Computed values

LaZnCu4 (space group F-43m)
functional: PET-OMat-S (machine-learned potential)
atomic volume: 16 Å³ per atom

rock-salt CdS (space group Fm-3m), +2% biaxial strain in the (111) plane
functional: TM
atomic volume: 20 Å³ per atom
observed: unstrained CdS (F-43m): volume 24.81 Å³/atom (diffraction)

CoMoN2 (space group P63/mmc)
functional: DFT (LDA)
atomic volume: 9 Å³ per atom

ZnSc4P4S (space group R3m)
functional: DFT (r2SCAN)
atomic volume: 25 Å³ per atom

SrIrSi (space group P4/nmm)
functional: hybrid DFT (HSE06)
atomic volume: 24 Å³ per atom

MgZn2O3 (space group P3m1)
functional: DFT (LDA)
atomic volume: 11 Å³ per atom

Ga2BN2P (space group Imm2), uniaxial [001] strain of -1%
functional: DFT-PBEsol
atomic volume: 11 Å³ per atom

ordered Mg0.4Zn0.6Se0.8Te0.2 (space group Imm2)
functional: DFT (r2SCAN)
atomic volume: 25 Å³ per atom

L10 MnPd (space group P4/mmm)
functional: WC
atomic volume: 14 Å³ per atom
observed: volume 14.84 Å³/atom (diffraction)

Mg6Tl2N (space group Fm-3m)
functional: hybrid DFT (HSE06)
atomic volume: 19 Å³ per atom

NaAgGa2O4 (space group R-3m), (1+1) SL
functional: MACE-MPA-0 (machine-learned potential)
atomic volume: 13 Å³ per atom

Sc2HfRu3Si3 (space group Amm2)
functional: DFT (r2SCAN)
atomic volume: 15 Å³ per atom

hexagonal zinc telluride (space group P63mc), biaxial ε∥ = +3%, (11-20) plane
functional: DFT (r2SCAN)
atomic volume: 30 Å³ per atom
observed: unstrained ZnTe (P63mc): volume 27.59 Å³/atom (diffraction)

BaCd3Te4 (space group Cmmm)
functional: DFT-PBEsol
atomic volume: 31 Å³ per atom

anatase-type ZrO2 (space group I41/amd)
functional: DFT-PBEsol
atomic volume: 14 Å³ per atom
observed: ZrO2 (P21/c): volume 11.73 Å³/atom (298 K, diffraction)

ordered Mg0.4Cd0.6S0.4Te0.6 (space group Imm2)
functional: DFT-PBEsol
atomic volume: 29 Å³ per atom

cubic perovskite cesium calcium bromide, uniaxial [001] strain of -0.5%
functional: AM05
atomic volume: 37 Å³ per atom

Cu4ZrS4 (space group I-42m)
functional: HSE12s
atomic volume: 19 Å³ per atom

YCuNiB2C (space group I-4m2)
functional: LAK
atomic volume: 11 Å³ per atom

NaAg3ZrSe4 (space group P-43m), biaxial ε∥ = +1%, (111) plane
functional: DFT (r2SCAN)
atomic volume: 28 Å³ per atom

hcp Ru (space group P63/mmc), +1% uniaxial strain along [1-100]
functional: MS-PBEl
atomic volume: 14 Å³ per atom
observed: unstrained Ru (P63/mmc): volume 13.55 Å³/atom (diffraction)

Ga3AlN3Sb (space group Cm)
functional: DFT (r2SCAN)
atomic volume: 15 Å³ per atom

MgHfIrAl (space group F-43m)
functional: DFT-PBEsol
atomic volume: 16 Å³ per atom

inverse Heusler Mn2RuSn (space group F-43m), biaxial ε∥ = -0.5%, (111) plane
functional: r²SCAN+rVV10
atomic volume: 15 Å³ per atom